DFT results

Fr2SnCl4 [I4/mmm] | HISS | bulk modulus: 18 GPa
BaLaRu2Ge2 [P4mm] | PET-OMAD-S (machine-learned potential) | lowest optical phonon at the zone centre (negative if imaginary): 81.53 cm⁻¹
ordered W1.5Mo1.5AlC2 [P3m1] | MS1 (remark: doubtful: it includes the strain energy of another functional's geometry) | formation energy: 0.16 eV/atom
Tl3BiS4 [I4/mmm] | DFT (PBEsol) (remark: without LO-TO splitting) | highest zone-center phonon frequency: 207 cm-1
CsAgAlF6 [C2] | r2SCAN meta-GGA | volume: 18.5 Å³/atom; vs experimental value: CsAgAlF6 (Pnma): volume = 15.37 Å³/atom (diffraction)
Al2ZrO5 [Cmcm] | DFT (PBEsol) | mean electronic relative permittivity: 3.705 | long-wavelength refractive index (mean over directions): 1.925
MgHf2C [P63/mmc] | optB88-vdW | volume: 18.2 Å³/atom
HfCoCuSi2 [I-4m2] | MACE-MPA-0 (machine-learned potential) | elastic constant C44: 86.94 GPa | Poisson's ratio (Hill average): 0.296 | longitudinal speed of sound in a polycrystal: 5.537 km/s | transverse speed of sound in a polycrystal: 2.982 km/s | elastic Debye temperature: 413.7 K
Ca2SnSe3 [P-3m1] | MACE-MPA-0 (machine-learned potential) | volume: 27.4 Å³/atom
Ni2CuIn [Fm-3m] | r2SCAN meta-GGA | density of states within about 0.2 eV of the Fermi level: 0.586 states/eV per atom | mean Fermi velocity: 5.114 10⁵ m/s | Drude plasma energy (mean over directions): 6.161 eV | resistivity times mean free path, ρλ (mean over directions): 7.600 10⁻¹⁶ Ω m² | energy relative to the I4/mmm structure: 21.00 meV/atom
RbTlPb2Cl6 [R3] | r2SCAN meta-GGA (remark: without LO-TO splitting) | highest zone-center phonon frequency: 240 cm-1
ScInS2 [R-3m] | DFT (PBEsol) | shear modulus (Hill average): 31.43 GPa | Young's modulus (Hill average): 79.06 GPa | elastic constant C11: 99.73 GPa | elastic constant C12: 26.39 GPa | elastic constant C13: 31.76 GPa